DFT results

Formula, Space group, System, measured, Functional, Volume [Å³ per atom]
cubic perovskite CsHgF3, -, -1.2% (111) biaxial strain, unstrained CsHgF3 (Pm-3m): volume = 19.09 Å³/atom (diffraction), r²SCAN, 19.3
Mg3Zn5S5Se3, P3m1, -, -, PET-OMat-S+D3(BJ) (machine-learned potential), 21.7
Rb2InSbTe4, "P2/m, No. 10", -, -, optB88-vdW, 37.5
dicalcium cuprate, "Immm, No. 71", +1% uniaxial strain parallel to [001], unstrained Ca2CuO3 (Immm): volume = 12.56 Å³/atom (diffraction), GGA-PBEsol, 12.3
Heusler Co2FeSi, -, +1.5% (001) biaxial strain, -, PET-OMat-S (machine-learned potential), 11.2
ordered NbAs0.5P0.5, "Cm, No. 8", -, -, r2SCAN+rVV10, 16.7
titanium monoarsenide, "P63/mmc, No. 194", pressure: 2.5 GPa, -, r²SCAN, 16.9
ZrNb3, Fm-3m, -, -, PBEsol+SOC, 18.4
CdSiN2, "I-42d, No. 122", -2.4% (001) biaxial strain, -, HSE, 11.5
titanium copper carbide (Ti2CuC), "P63/mmc, No. 194", -, -, r2SCAN+SOC, 12.9
CdSiP2, I-42d, -1% biaxial strain in the (001) plane, -, GGA-PBEsol, 20.8
Cu4Zn2Sn2SeS7, Pm, -, -, PET-MAD-S 1.6+D3(BJ) (machine-learned potential), 19.9
WNiCu2 intermetallic, "P4mm, No. 99", -, -, MACE-MPA-0 (machine-learned potential), 12.8
dihafnium silicide, "I4/mcm, No. 140", +2.4% (001) biaxial strain, -, HSEsol, 18.9
YClBr2, "C2/m, No. 12", +1.5% (001) biaxial strain, -, rVV10, 34.1
In2GaTe3, P-3m1, -1% biaxial strain in the (0001) plane, -, GGA-PBEsol, 27.4
Mg5Se2Te3, I-4m2, -, -, TM, 30.0
Fr2RbH3, I4/mmm, -, -, revTPSS, 31.9
lead germanide (PbGe7), "R3, No. 146", -, -, PET-OMat-S (machine-learned potential), 23.8
calcium metastannate, "R3c, No. 161", -, CaSnO3 (Pm-3m): volume = 10.97 Å³/atom (diffraction), DFT-LDA, 12.5
ordered Ge0.5Si3.5C, "R3m, No. 160", -2% (0001) biaxial strain, -, GFN1-xTB (tight binding), 17.4
strontium lanthanum niobium oxide (Sr2LaNbO6), "C2/m, No. 12", -, -, rev-vdW-DF2, 15.2
CN, Pnnm, +0.5% biaxial strain in the (010) plane, -, PET-OMAD-S (machine-learned potential), 6.2
RhNi2Ag3 intermetallic, "P4/mmm, No. 123", -, -, r2SCAN+rVV10, 14.2
Au2Al2Se3S, Pm, -, -, HSE06+D3, 25.3
scandium gold oxide (ScAuO2), "R-3m, No. 166", +1% (0001) biaxial strain, -, AM05, 13.9
scandium monoantimonide, "P63/mmc, No. 194", pressure: 1 GPa, ScSb (Fm-3m) at ambient pressure: volume = 24.87 Å³/atom (diffraction), N12, 24.0
molybdenum cadmium indium fluoride (MoCdInF6), "P312, No. 149", -, -, MS-PBEl, 19.5
SrCaPt2Ga intermetallic, "Imm2, No. 44", -0.5% (010) biaxial strain, -, SevenNet-0 (machine-learned potential), 22.7
W3Fe5 intermetallic, "P4/mmm, No. 123", pressure: 3 GPa, -, GGA-PBEsol, 12.5
sodium strontium lanthanum selenide (NaSr2LaSe4), "P2/m, No. 10", -, -, HSE, 29.5
SrRu2GeAs, "I4mm, No. 107", -, -, GAM, 19.6